Ge5Si (space group I-4m2); B3PW91 (remark: doubtful: the k-mesh, or the interpolation on it, may be too coarse); computed E_g^dir 1.465 eV
MgPb2SnSe4 (space group C2/m), at 3 GPa; M06-HF; computed E_g^dir 4.622 eV
Ruddlesden-Popper Ba2ZrO4 (space group I4/mmm); r²SCAN+D3(BJ); computed E_g^dir 3.777 eV
CaAgSeBr (space group R-3m); DD-PBE0; computed E_g^dir 3.045 eV
alpha-bismuth trioxide (space group P21/c); B3LYP; computed E_g^dir 4.013 eV [experiment: Bi2O3 (β, tetragonal, P-421c): band gap 2.58 eV]
CdAlBiS (space group R3m); hybrid DFT (HSE06); computed E_g^dir 0.217 eV
zinc-blende beryllium selenide, (001) plane strained biaxially by +1%; DSH+SOC; computed E_g^dir 5.679 eV [experiment: unstrained BeSe (zincblende, F-43m): smallest direct gap 5.5 eV (direct gap at zone centre)]
Cu3PS4 (space group Pmn21), -1.6% biaxial strain in the (001) plane; hybrid DFT (HSE06); computed E_g^dir 2.538 eV
Cs2Na2Mg4SbAs3 (space group I4mm), biaxially strained by -3.6% in the (001) plane, cell otherwise fixed; B1WC; computed E_g^dir 1.699 eV
In3AlN4 (space group P-43m), (001) plane strained biaxially by +1%; DFT-LDA; computed E_g^dir 0.619 eV
spinel germanium(IV) nitride; GW (G0W0 from HSE06); computed E_g^dir 3.691 eV
Ge5SSe3Te (space group R3m), (0001) plane strained biaxially by +0.5%; hybrid DFT (HSE06); computed E_g^dir 0.854 eV; elastic strain energy 0.356 meV/atom; mean in-plane normal stress in the tension-positive convention 0.489 GPa
sodium nitrite (NaNO2) (space group Imm2); MGGAC; computed E_g^dir 3.198 eV [experiment: optical gap 3.22 eV (77 K, optical absorption onset)]
BaSr2Tl3S3Cl3 (space group Cm), +2% biaxial strain in the (001) plane; M06-2X; computed E_g^dir 5.245 eV
BiSBr (space group P3m1); GLLB-SC; computed E_g^dir 3.191 eV [experiment: BiSBr (Pnma): smallest direct gap 2.25 eV (nanostructure, optical absorption)]
MgCd4S2Se3 (space group Imm2), (001) plane strained biaxially by +1.5%; r²SCAN0 (remark: doubtful: the k-mesh, or the interpolation on it, may be too coarse); computed E_g^dir 2.861 eV